Calculated properties

Formula	Symmetry	System	experimental value	Method	Remark	Calculated band gap [eV]
Sn2Si4C3Ge3	Cm	-	-	GGA-PBE	-	0.00
TiO2	P6222, no. 180	-	TiO2 (phase not stated): band gap = 3.2 eV (bulk)	HSEsol	-	5.01
WSTe	R3m, no. 160	-	-	r²SCAN	-	0.60
LiSrN	P42/mmc, no. 131	-	-	HSEsol	-	1.09
Cd2MgSe3(100) surface	I-4m2, no. 119	8.6 Å thick film	-	HSE06@PBE	-	2.57
dhcp Cu(0001) surface	-	14.5 Å thick film	bulk Cu (phase not stated): band gap = 0 eV (a metal, no gap)	GGA-PBEsol	-	0.00
InGa2As3	Cmc21, no. 36	-	-	GGA-PBEsol	doubtful: the gap is so narrow that the bands may be crossed or inverted	0.14
Ga6Te3Se2S	-	two-dimensional structure	-	DFT-LDA	-	1.63
Fe4Ni	I4/mmm, no. 139	-	-	GGA-PBEsol	-	0.00
Be2BiI(11-20) surface	P3m1, no. 156	4.1 Å thick film	-	HSE06+D3(BJ)	doubtful: the cells may differ in a second way, such as a distortion that only some of them made, so their differences needn't come from the stated change	2.88
LiAg2Cd(110) surface	Fm-3m, no. 225	9.1 Å thick film	-	GGA-PBEsol	-	0.00
Na2HgO2	-	(110)-cut slab, thickness ~7 Å, Cu replacing the outermost Hg atoms	-	GGA-PBE	-	0.00
InGaAlAs3	Imm2	(010) surface, 8.2 Å film	-	PBEsol+D3	-	0.94
2H-WSSe	-	-	WSSe (P3m1): optical gap = 1.84 eV (film, 1 layer, photoluminescence band centre)	r2SCAN+rVV10	-	0.90
Li4Cl3I	R-3m, no. 166	-	-	HSE03	-	4.05
NaLi2H3(10-10) surface	P-3m1, no. 164	5.3 Å thick film	-	HSE06@PBE	-	3.56